First-principles data

compound	symmetry	system	method	remark	result	experiment
orthorhombic TiPd martensite	-	-	r2SCAN+rVV10	-	density of states N(E) averaged over approximately EF ± 0.2 eV 1.045 states/eV per atom; mean Fermi speed 3.225 10⁵ m/s	-
hexagonal Ge1 Mn2	P63/mmc	-	r2SCAN+rVV10	-	density of states N(E) averaged over approximately EF ± 0.2 eV 0.471 states/eV per atom; spin polarisation in the vicinity of the Fermi level -15.66 %; maximum atom-resolved spin moment 3.427 μB	-
HgAlTeI	P3m1	-	DFT (r2SCAN)	-	harmonic mean of the directional hole effective masses 0.870 m0	-
tetragonal Cs1 Nb1 Rb2 Se4	I-42m	-	hybrid DFT (HSE06)	-	theoretical minimum direct energy gap 2.938 eV	-
HfZr2Al	P4/mmm	-	DFT-PBEsol	-	lowest zone-center optical phonon frequency (negative if imaginary) 144.8 cm⁻¹; phonon resistivity ρph perpendicular to c at T = 300 K 29.96 uOhm cm; phonon-induced electrical resistivity in the c direction at 300 K 35.80 uOhm cm; λ 0.394; mean free path of electrons at 300 K 4.853 nm	-
hexagonal Hf1 Te2	P63mc	in the unit cell of TiTe2	r2SCAN+rVV10	-	average nearest-neighbor distance ⟨dNN⟩ 2.838 Å; average nearest-neighbor distance at the 6-coordinate Hf site 2.839 Å	-
Y2PtIn	P4/mmm	-	BLYP	doubtful: it includes the strain energy of another functional's geometry	formation enthalpy -0.90 eV/atom	-
L10 NiFe	P4/mmm	-1.5% uniaxial strain along [100]	DFT (r2SCAN)	-	density of states N(E) averaged over approximately EF ± 0.2 eV 0.608 states/eV per atom; spin polarisation in the vicinity of the Fermi level -52.24 %; maximum atom-resolved spin moment 2.947 μB	unstrained NiFe (alloy, Fm-3m): ordered moment = 2.6 μB (for Fe, neutron diffuse scattering)